| Formula | Space group | System | Functional | Volume [Å^3/atom] | experiment |
|---|---|---|---|---|---|
| Ba₃HfTi₂O₉ | Cmmm | - | MACE-MPA-0 (machine-learned potential) | 14 | - |
| LuYAl₂O₆ | P3̄m1 | - | SevenNet-l3i5 (machine-learned potential) | 12 | - |
| hcp Rh | P63/mmc | at 3 GPa | GFN1-xTB (tight binding) | 14 | Rh (Fm-3m) at ambient pressure: volume 13.75 Å³/atom (diffraction) |
| high quartz (SiO₂) | - | -1.2% [11̄00] uniaxial strain | Vashishta (force field) | 13 | unstrained SiO2 (P6222): volume 13.23 Å³/atom (diffraction) |
| Au₃Bi₃In₂Sn | P3m1 | - | SevenNet-0 (machine-learned potential) | 28 | - |
| ScAsGa4Al2N8 | I-4m2 | - | GGA-PBE | 12 | - |
| TaMo | Cmmm | - | PET-OMAD-S (machine-learned potential) | 16 | - |
| Pb₂HgH₆ | I4/mmm | - | PET-OMAD-S (machine-learned potential) | 12 | - |
| TiGe₃O₆ | P4/mmm | - | GGA-PBEsol | 11 | - |
| SnHfO3 | I4/m | - | SevenNet-0 (machine-learned potential) | 17 | - |
| CaMgHfGe2 | Cmmm | +1% biaxial strain in the (001) plane | GGA-PBE | 21 | - |
| Zr₂In₃Al₃ | P4̄m2 | +1.5% [001] uniaxial strain | GGA-PBE | 20 | - |
| La₂Ag₄InGa | R3̄m | - | DFT-LDA | 21 | - |
| ZnTe | F4̄3m | +3% (001) biaxial strain | bond-order (force field) | 28 | unstrained ZnTe (F-43m): volume 28.22 Å³/atom (diffraction) |
| PbCdS2 | R-3m | - | revPBE | 25 | - |
| TiP₂S₆ | Fdd2 | - | revPBE | 27 | volume 24.13 Å³/atom (diffraction) |
| W3MoSe4Te4 | Cm | -0.8% biaxial strain in the (100) plane | MACE-MPA-0+D3(BJ) (machine-learned potential) | 22 | - |
| BiAlO₃ | I4/mcm | - | SCAN | 11 | - |
| WMoS₃Se | Cm | - | r2SCAN+D3(BJ) | 19 | - |
| LiBiSn₂O₆ | R3 | at 2 GPa | GGA-PBEsol | 12 | - |
| Pb2SnTiO6 | I4/m | -2% biaxial strain in the (100) plane | GGA-PBE | 13 | - |
| HgMnTe₂ | P4̄m2 | -0.75% (001) biaxial strain | DFT-LDA | 31 | - |
| CdAuAlS4 | R3m | - | GGA-PBEsol | 21 | - |
| Pt | Fm3̄m | at 4 GPa | r2SCAN meta-GGA | 15 | Pt (Fm-3m) at ambient pressure: volume 15.08 Å³/atom (diffraction) |